According to EAM (force field), Fe2AuPdNi4 (P4/mmm) has a volume of 12 Å³/atom.

At the r²SCAN level, Nb3PdTa2 (#65) shows a volume of 17 Å³/atom.

At the GGA-PBEsol level, Cd5Cu (#65) shows a volume of 19 Å³/atom.

According to SevenNet-l3i5 (machine-learned potential), AgRh7 (#166) has a volume of 15 Å³/atom.

According to GGA-PBEsol, La2O12Sr2W2Zn (#166) has a volume of 13 Å³/atom.

Experiment gives unstrained AuIn2 (Fm-3m) a volume of 22.91 Å³/atom (diffraction). According to r²SCAN, AuIn2 (#62) (-0.8% (100) biaxial strain) has a volume of 22 Å³/atom.

Experimentally, unstrained C5Cl3MnO5Sn (P21/c) has a volume of 20.69 Å³/atom (diffraction). According to rVV10, C5Cl3MnO5Sn (#14) (+1% (001) biaxial strain) has a volume of 19 Å³/atom.

According to HSEsol+SOC, Al2C2Cr3Hf (#156) has a volume of 12 Å³/atom.

At the MACE-MPA-0 (machine-learned potential) level, CsRhSe2 (#166) shows a volume of 26 Å³/atom.

At the SevenNet-0 (machine-learned potential) level, NiGe4 (P3121) shows a volume of 17 Å³/atom.

According to r²SCAN, RhSi2Zn (#129) has a volume of 15 Å³/atom.

When Ag6Si2O7 (C2/m) is measured, the volume is 14.11 Å³/atom (diffraction). At the GGA-PBEsol level, silver disilicate (#12) shows a volume of 14 Å³/atom.

According to PET-OMat-S (machine-learned potential), MgZnO2 (Cm) (+0.8% biaxial strain in the (001) plane) has a volume of 12 Å³/atom.

According to GGA-PBEsol, Ba3Bi2Sb4 (#15) has a volume of 37 Å³/atom.

According to HSE, CHf6 (#162) has a volume of 20 Å³/atom.

In the lab, unstrained CsPbBr3 (Pnma) shows a volume of 39.66 Å³/atom (293 K, diffraction). According to GGA-PBEsol, tetragonal cesium lead tribromide ([100] axis strained uniaxially by -3%) has a volume of 39 Å³/atom.